At the r2SCAN+rVV10 level, Ag1 Au1 Cl2 (space group C2/m) shows an E_f of -0.45 eV/atom.

At the r2SCAN+rVV10 level, MnN2F2 (space group C2/m) shows an E_f of -1.70 eV/atom.

At the r2SCAN level, Mo4 Ta3 W1 (space group P4/mmm) shows an E_f of -0.17 eV/atom.

At the r2SCAN level, La2Pd4GaSi3 (space group P-4m2) shows an E_f of -0.93 eV/atom.

According to r2SCAN, Co5 Mg1 Zn7 (space group Imm2) has an E_f of -0.04 eV/atom.

According to r2SCAN+rVV10, Br6 Dy1 Ge1 Rb1 (space group P312) has an E_f of -1.58 eV/atom.

At the r2SCAN level, Ca2N2Cl (space group C2/c) shows an E_f of -1.40 eV/atom.

According to r2SCAN+U, Ge1 Mo1 O5 Sr1 (space group C2/c) has an E_f of -2.42 eV/atom.

According to r2SCAN, Ga1 Ni6 Ru1 (space group Fmmm) has an E_f of -0.06 eV/atom.

At the r2SCAN+U level, Cl5 K1 Li1 Pu1 (space group C2/c) shows an E_f of -2.29 eV/atom.

At the r2SCAN level, Mg2CuGa3 (space group Pmm2) shows an E_f of -0.13 eV/atom.

At the r2SCAN+rVV10 level, Cr2 Sn1 Te4 (space group Fd3̄m) shows an E_f of -0.31 eV/atom.

At the r2SCAN level, Ag1 Mg1 Sn1 Zr1 (space group Pmmm) shows an E_f of -0.32 eV/atom.

At the r2SCAN level, platinum monogermanide (space group P6₃/mmc) shows an E_f of -0.44 eV/atom. In experiments on PtGe (Pnma), the formation enthalpy is -90.79 kJ/mol (direct synthesis calorimetry).

At the r2SCAN level, Ca8 Pd2 Rh3 (space group Cmmm) shows an E_f of -0.39 eV/atom.

According to r2SCAN+rVV10, Bi1 Cl7 Sn2 (space group C2/c) has an E_f of -1.17 eV/atom.